Calculated properties

rhombohedral B1 Ga1 N1 P1 (R3m)
functional: SevenNet-l3i5+D3(BJ) (machine-learned potential)
V/N: 12 Å³/atom

cubic lead hafnium oxide (Pm-3m), optimization started from an orthorhombic Pmmm cell
functional: rSCAN
V/N: 14 Å³/atom
experimental value: PbHfO3 (Pbam): volume 14.10 Å³/atom (100 K, diffraction)

orthorhombic In2 N5 Sc2 Y1 (Immm), (001) plane strained biaxially by +1.6%
functional: r²SCAN
V/N: 13 Å³/atom

gold (Au)
functional: DFT-LDA
V/N: 17 Å³/atom
experimental value: volume 16.88 Å³/atom (293 K, diffraction)

hexagonal Ag1 Al1 (P6$_3$/mmc)
functional: PET-OMat-S (machine-learned potential)
V/N: 17 Å³/atom
experimental value: Ag1 Al1 (R-3m): volume 17.18 Å³/atom (diffraction)

SnMoS4 (P-6m2)
functional: r2SCAN+D3(BJ)
V/N: 20 Å³/atom

orthorhombic Ge2 Ni2 Pt4 Si1 (Amm2), (001) plane strained biaxially by -2%
functional: PET-OMat-S (machine-learned potential)
V/N: 14 Å³/atom

Pb8S7Se (P2/m), -1.5% biaxial strain in the (001) plane
functional: GGA-PBEsol
V/N: 26 Å³/atom

monoclinic Ga3 In2 N8 Sb3 (Pm)
functional: GGA-PBEsol
V/N: 15 Å³/atom

trigonal ordered Ga$_{0.5}$In$_{0.5}$As$_{0.5}$Sb$_{0.5}$ (P3m1)
functional: SevenNet-l3i5 (machine-learned potential)
V/N: 30 Å³/atom

trigonal In1 N3 Sc1 Y1 (P3m1), (10-10) plane strained biaxially by -1.6%
functional: GGA-PBEsol
V/N: 12 Å³/atom

orthorhombic Au4 Bi1 In7 (Amm2), (100) plane strained biaxially by +1.6%
functional: PET-OMat-S (machine-learned potential)
V/N: 26 Å³/atom

orthorhombic tantalum(V) oxide (Ta$_2$O$_5$) (Pbam)
functional: GGA-PBEsol
V/N: 17 Å³/atom
experimental value: Ta2O5 (Pmmm): volume 12.73 Å³/atom (diffraction)

TiSi2O6 (C2), -0.8% biaxial strain in the (001) plane
functional: PET-MAD-S 1.6+D3(BJ) (machine-learned potential)
V/N: 14 Å³/atom

hexagonal Ge1 Mg1 S6 Y2 (P-6m2)
functional: PET-MAD-S 1.6 (machine-learned potential)
V/N: 24 Å³/atom

YLuSe2F2 (R-3m), +0.8% biaxial strain in the (0001) plane
functional: GGA-PBE
V/N: 21 Å³/atom

BiSe (F-43m)
functional: PBE+D3(BJ)
V/N: 38 Å³/atom
experimental value: BiSe (Fm-3m): volume 26.87 Å³/atom (diffraction)

tetragonal K1 La1 O6 Ti2 (I-42m)
functional: GGA-PBEsol
V/N: 12 Å³/atom

Au3PdCu4Sn4 (Amm2), -2.25% uniaxial strain along [100]
functional: rSCAN
V/N: 18 Å³/atom

rhombohedral BiFeO3 (R3c), -1.5% biaxial strain in the (0001) plane
functional: GGA-PBE
V/N: 13 Å³/atom
experimental value: unstrained BiFeO3 (R3c): volume 12.46 Å³/atom (298 K, diffraction)

tetragonal Cd6 S3 Se2 Te1 (P4/mmm), 2 GPa
functional: CHGNet 0.3.0 (machine-learned potential)
V/N: 23 Å³/atom

monoclinic zinc tin trioxide (ZnSnO$_3$) (C2/m), (100) plane strained biaxially by +0.8%
functional: GGA-PBE
V/N: 13 Å³/atom

monoclinic Hf1 O8 Ti2 V1 (P2), uniaxial strain ∥ [010]: +2%
functional: PET-OMat-S (machine-learned potential)
V/N: 12 Å³/atom

Pb4TeSe3 (Pm-3m), -3.6% uniaxial strain along [111]
functional: r²SCAN
V/N: 31 Å³/atom

rhombohedral Al2 La1 S6 Y1 (R32)
functional: GGA-PBEsol
V/N: 19 Å³/atom

B2 TiFe
functional: GGA-PBE
V/N: 13 Å³/atom
experimental value: volume 13.18 Å³/atom (diffraction)

monoclinic ordered Ta$_{1.5}$Nb$_{1.5}$Br$_8$ (Cm), (001) plane strained biaxially by +0.5%
functional: rev-vdW-DF2
V/N: 26 Å³/atom

trigonal Mo1 S2 Se2 Ti1 (P3m1)
functional: GFN1-xTB (tight binding)
remark: doubtful: it relaxed to a cell whose proportions differ from the given one's by over 8%
V/N: 19 Å³/atom

monoclinic Ge1 Ni1 Pd3 Si3 (Pm)
functional: SevenNet-l3i5 (machine-learned potential)
V/N: 15 Å³/atom

monoclinic selenium disulphide (SeS$_2$) (C2)
functional: r2SCAN+D3(BJ)
V/N: 26 Å³/atom

CdI2-type anhydrous magnesium chloride
functional: r2SCAN+D4
V/N: 22 Å³/atom
experimental value: volume 22.68 Å³/atom (diffraction)

PtAg3 (Pm-3m), +1.5% biaxial strain in the (001) plane
functional: SevenNet-l3i5 (machine-learned potential)
V/N: 17 Å³/atom